With r2SCAN+SOC, we obtain for ordered Ta0.25Nb0.75Mo (Pmmm) (-0.8% strain applied along the [010] axis) an average volume per atom of 17 Å3/atom.
Calculations on InTaO4 (indium tantalate) (F-43m) with OFR2 yield an average volume per atom of 29 Å3/atom. Measurements on InTaO4 (P2/c) find a volume of 11.98 Å³/atom (diffraction).